First-principles data

According to r2SCAN+rVV10, AuTeSe [No. 156] has a volume of 23 Å3/atom.

At the DFT-r2SCAN level, Ba3Zn8In3 [No. 71] shows a volume of 24 Å3/atom.

According to DFT-r2SCAN, Hf2ZrCo3 [No. 65] has a volume of 16 Å3/atom.

At the DFT-r2SCAN level, apatite-type Ba5(AsO4)3Cl shows a volume of 18 Å3/atom. Experimentally, it has a volume of 17.79 Å³/atom (298 K, diffraction).

At the r2SCAN+rVV10 level, Rb3Ce3NpS8 [No. 166] shows a volume of 31 Å3/atom.

At the DFT-r2SCAN level, Mn2Cu2Al3 [No. 65] shows a volume of 14 Å3/atom.

At the DFT-r2SCAN level, alpha-KNO3 [Pnma] shows a volume of 16 Å3/atom. When it is measured, the volume is 15.96 Å³/atom (298 K, diffraction).

At the DFT-r2SCAN level, LiVO2F2 [No. 11] shows a volume of 11 Å3/atom.